{"formula": "Al5BN6", "sg": "R3, No. 146", "xc": "HSE06@PBE", "computed E_g^dir [eV]": 5.780}
{"formula": "ReTe2", "sg": "R3m, No. 160", "xc": "LAK", "density of states within about 0.2 eV of the Fermi energy [states/eV per atom]": 0.650, "avg. Fermi velocity v_F [10⁵ m/s]": 3.106}
{"formula": "rock-salt VC", "sg": "Fm-3m", "case": "at 12 GPa", "experiment": "VC (Fm-3m) at ambient pressure: volume 9.14 Å³/atom (diffraction)", "xc": "GGA-PBE", "V/N [Å3/atom]": 8.6}
{"formula": "GeRuSe4", "sg": "Cmmm, No. 65", "case": "P = 2 GPa", "xc": "PBEsol+SOC", "density of states within about 0.2 eV of the Fermi energy [states/eV per atom]": 0.789}
{"formula": "Ba2SrSO6", "sg": "Fm-3m, No. 225", "xc": "r²SCAN", "V/N [Å3/atom]": 13.7}
{"formula": "tetragonal PbTiO3", "sg": "P4mm", "case": "-3.6% biaxial strain in the (001) plane", "xc": "GGA-PBE", "remark": "doubtful: it relaxed to a cell whose proportions differ from the given one's by over 8%", "computed bandgap energy [eV]": 1.97}
{"formula": "CuSe", "sg": "P4/nmm, No. 129", "case": "(001) in-plane biaxial strain of +0.8%", "xc": "PBE+SOC", "density of states within about 0.2 eV of the Fermi energy [states/eV per atom]": 0.696}
{"formula": "NaLiMn2O4", "sg": "P2, No. 3", "case": "-1% strain applied along the [001] axis", "xc": "GGA-PBEsol", "V/N [Å3/atom]": 9.9}